First-principles data

## BaTeI in Immm
r2SCAN+rVV10 results
computed energy band gap: 1.10 eV

## CaPb₃W₄O₁₆ in P4̄
DFT-r2SCAN results
computed energy band gap: 3.63 eV

## CoGa₂S₄ in I4̄
DFT-HSE06 results
computed energy band gap: 3.10 eV

## Nd3Au3Sb4 in I-43d
DFT-HSE06 results
remark: 4f levels left out
computed energy band gap: 0.88 eV

## Ba₄GeTe₂ in I4̄2d
DFT-HSE06 results
computed energy band gap: 1.01 eV

## AgZnGaTe₃ in C222₁
DFT-HSE06 results
computed energy band gap: 1.46 eV

## Cs₃B₁₁CH₂ in I4mm
r2SCAN+rVV10 results
computed energy band gap: 0.06 eV

## SrCaGaTaO6 in Pc
DFT-r2SCAN results
computed energy band gap: 4.86 eV

## Zn₂RhO₄ in Imma
DFT-r2SCAN results
computed energy band gap: 0.00 eV

## Li₂Pb₂TeSe₂ in R3̄m
HSE06 with spin-orbit coupling results
computed energy band gap: 1.02 eV

## ScIn₂GaO₆ in Pna2₁
G0W0 with spin-orbit coupling results
computed energy band gap: 4.17 eV

## BaAg7FeV7F48 in Cm
DFT-HSE06 results
computed energy band gap: 0.71 eV

## Mg₃Hg(SO₄)₄ in P4̄m2
DFT-r2SCAN results
computed energy band gap: 4.43 eV

## LaB2C in Pbam
DFT-r2SCAN results
computed energy band gap: 0.00 eV

## Fr₂ZnO₂ in I4/mmm
r2SCAN+rVV10 results
computed energy band gap: 2.04 eV

## Cu₁₆SiB₁₅NSe₃₁ in P1
r2SCANh results
computed energy band gap: 2.27 eV

## RaCl₂ in Fm3̄m, nonmagnetic calculation
r2SCAN+rVV10 results
computed energy band gap: 5.68 eV

## NaLiWO₄ in P4₁22
DD-r2SCANH with spin-orbit coupling results
computed energy band gap: 8.51 eV

## BeAl7Ta16O48 in Amm2
DFT-HSE06 results
computed energy band gap: 1.35 eV

## Ba₄Al₆O₁₂(O₂) in R3m
DD-r2SCANH with spin-orbit coupling results
computed energy band gap: 6.59 eV

## Rb2SnTe5 in I4/mcm
G0W0 with spin-orbit coupling results
computed energy band gap: 1.14 eV

## Tl₂SrO₂ in P6₃/mmc
DFT-HSE06 results
computed energy band gap: 2.26 eV

## CuAlI₄ in I4̄
DFT-HSE06 results
computed energy band gap: 4.00 eV

## BeAl₂O₄ in Fd3̄m
DFT-HSE06 results
computed energy band gap: 8.65 eV
measured: BeAl2O4 (Pnma): band gap 9.0 eV (single crystal, 300 K, estimate from VUV reflection and luminescence excitation spectra)